DFT results

PBEsol run on BN [F-43m], +1.2% uniaxial strain along [001] finished: cell volume per atom = 5.9 Å3/atom [lab value: unstrained BN (F-43m): volume 5.91 Å³/atom (diffraction)]
LDA run on B1 PbS finished: cell volume per atom = 25.1 Å3/atom [lab value: volume 25.86 Å³/atom (120 K, diffraction)]
PBE run on D022 TaAl3 [I4/mmm] finished: cell volume per atom = 16.0 Å3/atom [lab value: volume 15.75 Å³/atom (293 K, diffraction)]
CHGNet 0.3.0 (machine-learned potential) run on NbAl [I41/amd] finished: cell volume per atom = 16.9 Å3/atom
MACE-MPA-0 (machine-learned potential) run on K3AuO [Pm-3m], under an applied pressure of 1.5 GPa finished: cell volume per atom = 27.4 Å3/atom [lab value: K3AuO (Pm-3m) at ambient pressure: volume 28.78 Å³/atom (diffraction)]
PBE run on theta-TaN, under an applied pressure of 3 GPa finished: cell volume per atom = 10.8 Å3/atom [lab value: TaN (P-6m2) at ambient pressure: volume 10.78 Å³/atom (diffraction)]
PBEsol run on Mg2Si [Fm-3m], -1.2% uniaxial strain along [111] finished: cell volume per atom = 20.9 Å3/atom [lab value: unstrained Mg2Si (Fm-3m): volume 21.34 Å³/atom (diffraction)]
MEAM (force field) run on body-centered cubic Li, bcc starting configuration finished: cell volume per atom = 22.0 Å3/atom [lab value: volume 21.05 Å³/atom (20 K, diffraction)]
PBEsol run on ordered Mg0.5Zn0.5O [R-3m], (0001) biaxial strain, ε = +4.5% finished: cell volume per atom = 10.1 Å3/atom
RPBE run on NbP [Cmcm] finished: cell volume per atom = 15.6 Å3/atom
PET-OMat-S (machine-learned potential) run on Zr2Ag [I4/mmm] finished: cell volume per atom = 21.5 Å3/atom [lab value: volume 21.08 Å³/atom (diffraction)]
PET-MAD-S 1.6+D3(BJ) (machine-learned potential) run on half-Heusler HfPtGe [F-43m], uniaxial strain ε = +0.8% along [001] finished: cell volume per atom = 18.9 Å3/atom
LDA run on ZnSiN2 [P3m1], under an applied pressure of 1.5 GPa finished: cell volume per atom = 10.1 Å3/atom
PBEsol run on C40 NbSi2 finished: cell volume per atom = 14.4 Å3/atom [lab value: volume 14.60 Å³/atom (diffraction)]
PET-OMat-S (machine-learned potential) run on TiMoGe4 [P4/mmm] finished: cell volume per atom = 15.8 Å3/atom
PBEsol run on B2NP [P3m1], under an applied pressure of 4.5 GPa finished: cell volume per atom = 8.5 Å3/atom